{"compound": "ZrSn2SiO8", "space_group": "C2/m", "method": "r²SCAN", "theoretical smallest direct gap [eV]": 2.826}
{"compound": "Zn2SeTe", "space_group": "P-4m2", "system": "-0.5% biaxial strain in the (100) plane", "method": "PBEsol", "lattice constant c [Å]": 5.805, "mass per unit volume [g/cc]": 5.622, "mean NN distance [Å]": 2.498, "shortest Te–X distance (X in the first shell) [Å]": 2.593, "longest Te–X distance (X = first-shell neighbor) [Å]": 2.596, "out-of-plane strain normal to (100) [%]": 0.375}
{"compound": "Sn5Ge7", "space_group": "Cm", "method": "r²SCAN", "remark": "doubtful: it includes the strain energy of another functional's geometry", "E_f [eV per atom]": 0.11}
{"compound": "Ti", "space_group": "Im-3m", "method": "r²SCAN", "average volume per atom [Å³/atom]": 17.2, "experimental value": "volume 17.68 Å³/atom (298 K, diffraction)"}
{"compound": "MgZn2-type ScRu2", "system": "+2.25% biaxial strain in the (10-10) plane", "method": "PET-OMat-S (machine-learned potential)", "E_strain [meV atom⁻¹]": 10.36, "⟨σ∥⟩ (tension positive) [GPa]": 4.352}
{"compound": "Co2Ni", "space_group": "Cm", "method": "LDA", "remark": "doubtful: it includes the strain energy of another functional's geometry", "E_f [eV per atom]": 0.02}
{"compound": "Mg5S4Se", "space_group": "I4/mmm", "method": "revTPSS", "remark": "doubtful: it includes the strain energy of another functional's geometry", "E_f [eV per atom]": -1.50}
{"compound": "indium(III) phosphide", "system": "+0.8% uniaxial strain along [001]", "method": "PBE+D3(BJ)", "E_strain [meV atom⁻¹]": 0.279, "stress along the uniaxial loading direction (positive for tension) [GPa]": 0.446}